Calculated properties

HfCoGa2 (Cmcm, no. 63), +2% isotropic strain within the (100) plane by r2SCAN → volume 15.2 Å³ per atom [lab value: unstrained HfCoGa2 (I4mm): volume 15.17 Å³/atom (diffraction)]
In2GeF6 (C2/m, no. 12) by PBEsol → volume 16.7 Å³ per atom